First-principles data

tetragonal TlInSe2 (I4/mcm), (101) surface, 5.2 Å film; PBEsol; ionization energy 4.7 eV
Pb2HfZrO6 (R3m, rhombohedral); SevenNet-0 (machine-learned potential); volume 15 Å³/atom
Rb2S3 (Cmc2_1, orthorhombic); PBE+D3(BJ) (remark: doubtful: it includes the strain energy of another functional's geometry); formation energy -1.1 eV/atom
AlAs, (001)-oriented film, thickness of about 8 Å, with substitution of the outermost Al by In; PBEsol; work function 4.4 eV
MgZnO2 (Pmc21), (010) surface, 16.8 Å film; HSE06@PBE; ionization energy 6.7 eV
VMo3N4 (P-3m1, trigonal), Vac_Mo^× center (site 1 of 2), 32-atom host supercell; vdW-DF; density of states within about 0.4 eV of the Fermi level 0.457 states/eV per atom
Ga5P2As3(11-20) (R3m, rhombohedral), 6.0 Å thick; r2SCAN; electron affinity 4.8 eV
Ca6SiGeO2 (Imm2); SevenNet-0+D3(BJ) (machine-learned potential); volume 20 Å³/atom
In3PAs2(11-20) (P3m1, trigonal), 8.5 Å thick; PBE (remark: doubtful: it includes the strain energy of another functional's geometry); surface energy 0.5 J/m2
Ge3Si7C2 (Cm, monoclinic); LAK (remark: doubtful: it includes the strain energy of another functional's geometry); formation energy 0.3 eV/atom
Al3InSb3N (R3m, rhombohedral); r2SCAN; density of states within about 0.4 eV of the Fermi level 0.300 states/eV per atom; energy of mixing from In4Sb3N and Al4Sb3N in the P-43m structure -8.732 meV/atom
zinc-blende CdSe (F-43m, cubic), Mn_Cd center, Mn doping level: 6.25%; PBEsol; lattice constant a 6.073 Å; mean distance from the doped site to its 4 nearest neighbours 2.503 Å; change in volume per atom -1.064 %
PbSnSeTe (R3m), (11-20) surface, 8.7 Å film; r2SCAN (remark: doubtful: it includes the strain energy of another functional's geometry); surface energy 0.2 J/m2
FeB-type ZrSi(100), 13.9 Å thick; PBEsol; work function 2.7 eV
HfSnS4 (Pc, monoclinic); MACE-MPA-0 (machine-learned potential); volume 21 Å³/atom
InN (F-43m), Pb substituting for In, 1 in 16; PET-MAD-S 1.6 (machine-learned potential); substitution energy 1.4 eV
MnP-type NiSi(100) (Pnma, orthorhombic), 15.3 Å thick; PBE; density of states within about 0.2 eV of the Fermi level 0.428 states/eV per atom
vacancy-ordered double perovskite Cs2PbCl6 (Fm-3m), (110) surface, 3.8 Å film; PBE; theoretical band gap 1.8 eV
alpha-GeSe (Pnma, orthorhombic), atomically thin sheet, 2 layers thick; HSE06@PBE; electron affinity 3.4 eV; vs measured: GeSe (Pnma): electron affinity 4.27 eV (ionisation energy less the band gap)
In4AlP2As3 (C2); PET-OMAD-S (machine-learned potential); elastic Debye temperature 269.7 K
V2ZnAl(110) (P4/mmm, tetragonal), 9.1 Å thick; PBE; theoretical band gap 0.0 eV
D019 Fe3Ga(0001), 6.2 Å thick; PBEsol; mean distance to the nearest neighbour 2.478 Å; distance between the film's outermost nuclei 4.525 Å; shortest distance between two atoms 2.457 Å
PbZnO2 (P4mm, tetragonal), atomically thin sheet, 1 ML; HSE06; theoretical smallest direct gap 4.403 eV
GeSnO4(010) (Cmmm, orthorhombic), 10.0 Å thick; rigid-ion Morse (force field); surface energy 1.9 J/m2